Computed values

## HfZr2S6 (space group Immm, #71)
DFT-LDA results
density ρ: 5.302 g/cm³
nearest-neighbor distance averaged over all atoms: 2.645 angstrom
a-axis length: 4.344 angstrom
lattice parameter b: 6.133 angstrom
unit cell dimension c: 13.01 angstrom
average nearest-neighbor distance at the 4-coordinate S site: 2.657 angstrom

## SrCaZrTiO6 (space group P-42c, #112), uniaxial [001] strain of +2%, laterally clamped
r2SCAN+D3(BJ)-ATM results
hole effective mass mh* harmonically averaged over directions: 1.433 m_0
E(ε) − E(0): 5.476 meV atom⁻¹
applied uniaxial stress (σ > 0 for tension): 6.794 GPa

## cesium fluorosilicate (space group Fm-3m, #225)
r2SCAN+D3(BJ) results
atomic volume: 19 Å3/atom
experimental value: volume 19.52 Å³/atom (diffraction)

## MoReS4, sheet
DFT (PBEsol) results
DOS near EF (about ±0.2 eV): 0.550 states/eV per atom

## eta2-AlCu (space group C2/m), +3% biaxial strain in the (001) plane
EAM (force field) results
E(ε) − E(0): 17.87 meV atom⁻¹
average in-plane stress (tensile positive): 6.648 GPa

## MoReTe4 (space group P-6m2)
SevenNet-0 (machine-learned potential) results
remark: doubtful: it includes the strain energy of another functional's geometry
E_f: -0.1 eV atom⁻¹

## wurtzite GaN (space group P63mc), +0.5% uniaxial strain along [11-20]
vdW-DF-cx results
atomic volume: 12 Å3/atom
experimental value: unstrained GaN (P63mc): volume 11.52 Å³/atom (diffraction)

## farringtonite-type Co3P2O8
r2SCAN meta-GGA results
maximum atom-resolved spin moment: 2.750 Bohr magnetons
experimental value: ordered moment 3.49 μB (single crystal, for Co, 4.2 K, single-crystal neutron diffraction)

## rutile TiO2 (space group P42/mnm), +2% uniaxial strain along [001]
DFT (PBE) results
E(ε) − E(0): 4.557 meV atom⁻¹
applied uniaxial stress (σ > 0 for tension): 6.893 GPa

## δ′-niobium mononitride
LDA (VWN) results
DOS near EF (about ±0.2 eV): 0.201 states/eV per atom
mean Fermi speed: 4.783 10⁵ m/s

## ReSSe (space group R3m), on the lattice of WSSe
DFT-LDA results
DOS near EF (about ±0.2 eV): 0.880 states/eV per atom
mean Fermi speed: 2.750 10⁵ m/s

## Nb2CSi (space group Pmmn, #59), pressurized to 12 GPa
DFT (PBE) results
atomic volume: 13 Å3/atom

## In4Se3S (space group P3m1, #156), +1% (0001) biaxial strain
HSE06 hybrid DFT results
calculated lowest direct bandgap: 0.981 eV

## Cu3Ti-type Cu3Sn
PET-OMAD-S (machine-learned potential) results
atomic volume: 14 Å3/atom
experimental value: volume 14.05 Å³/atom (diffraction)

## B2NP (space group P3m1, #156), -1% axial strain in the [1-100] direction
BLYP results
E(ε) − E(0): 1.143 meV atom⁻¹
applied uniaxial stress (σ > 0 for tension): -3.904 GPa

## RbNaTa2O6 (space group P4/mmm, #123), with the lattice vectors of KNaTa2O6
DFT (PBE) results
shear modulus (VRH average): 115.1 GPa
VRH-averaged elastic modulus E: 290.0 GPa
C11: 438.5 GPa
C12: 87.72 GPa
C13: 80.26 GPa

## W2Si3Ge (space group Amm2, #38), +0.8% (001) biaxial strain
DFT (PBEsol) results
DOS near EF (about ±0.2 eV): 0.112 states/eV per atom
E(ε) − E(0): 2.683 meV atom⁻¹
average in-plane stress (tensile positive): 3.916 GPa

## rhombohedral LiMnO2 (space group R-3m)
DFT (PBE) results
remark: not the ground state
atomic volume: 9 Å3/atom
experimental value: LiMnO2 (Pmmn): volume 9.23 Å³/atom (diffraction)

## MoFe2Al (space group Fm-3m, #225)
DFT (PBEsol) results
C12: 223.9 GPa
C44: 122.5 GPa
maximum atom-resolved spin moment: 0.448 Bohr magnetons
ν (Hill average): 0.366
vL (polycrystal): 6.506 km s⁻¹
aggregate shear-wave velocity VS: 2.988 km s⁻¹

## HfTi3O8 (space group C222), at 16 GPa
GFN1-xTB (tight binding) results
remark: doubtful
hole effective mass mh* harmonically averaged over directions: 1.803 m_0

## vacancy-ordered double perovskite Cs2SnCl6 (space group Fm-3m), on the lattice of Tl2SnCl6
DFT (PBEsol) results
remark: doubtful
hole effective mass mh* harmonically averaged over directions: 1.204 m_0

## CdZn2Al2O6 (space group R3m, #160)
DFT (PBEsol) results
atomic volume: 11 Å3/atom

## LuMnHg2 (space group P4/mmm, #123), -1% (100) biaxial strain
MACE-MPA-0 (machine-learned potential) results
E(ε) − E(0): 0.838 meV atom⁻¹
average in-plane stress (tensile positive): -0.589 GPa

## Li4Sr (space group P63/mmc), +2.4% uniaxial strain along [0001], other dimensions held
WC results
DOS near EF (about ±0.4 eV): 0.619 states/eV per atom